Simulation summary

Formula, Space group, System, expt., Method, Remark, Result
Ta5WCo4, #123, fixed Ta5WMo4 cell, -, MACE-MPA-0 (machine-learned potential), -, bulk modulus B0 115 GPa
Cs2InH5, #123, "uniaxial strain ∥ [110]: +2%, transverse dimensions constant", -, TASK, -, computed bandgap energy 3.48 eV
Sr3NiAs2O9, #164, -, -, r2SCAN-L, -, density of electronic states g(E) within roughly 0.4 eV on either side of the Fermi level 0.354 states/eV per atom; spin polarisation in the vicinity of the Fermi level -30.72 %; largest on-site spin moment 1.634 μ_B
BaHgCu2P2, #164, -, -, WC, doubtful: it includes the strain energy of another functional's geometry, ΔHf -0.32 eV atom⁻¹
Ta3C, #63, -, -, PET-OMat-S (machine-learned potential), -, modulus of rigidity (Hill average) 49.07 GPa; aggregate Young's modulus Y (VRH) 137.6 GPa; Poisson's ratio from the Hill-averaged bulk and shear moduli 0.402; polycrystalline longitudinal elastic wave velocity vl 4.359 km s⁻¹; polycrystalline transverse sound velocity 1.763 km s⁻¹; Debye temperature from elastic wave velocities 243.2 K
β-molybdenum digermanide, -, under uniaxial strain of +1.6% in the [110] direction, unstrained MoGe2 (Pnma): volume 15.65 Å³/atom (diffraction), PBEsol, -, average volume per atom 15.0 Å^3/atom
Fe3CoPdMn, #156, under 10 GPa pressure, -, MACE-MPA-0 (machine-learned potential), -, average volume per atom 11.8 Å^3/atom
ZrTi2WC4, C2/m, -, -, SevenNet-l3i5 (machine-learned potential), -, average volume per atom 11.0 Å^3/atom
Nb9Ir, #12, -, -, PET-OMat-S (machine-learned potential), -, lowest ω_opt(Γ) (< 0 if imaginary) 114.8 cm⁻¹
CdSn2As2, #166, -, -, PET-MAD-S 1.6 (machine-learned potential), -, lowest ω_opt(Γ) (< 0 if imaginary) 60.26 cm⁻¹
HfWO5, #6, -1% (001) biaxial strain, -, PBEsol, doubtful, CBM effective mass 0.99 m_0
platinum silicide, #59, -, -, PBEsol+SOC, -, density of electronic states g(E) within roughly 0.4 eV on either side of the Fermi level 0.258 states/eV per atom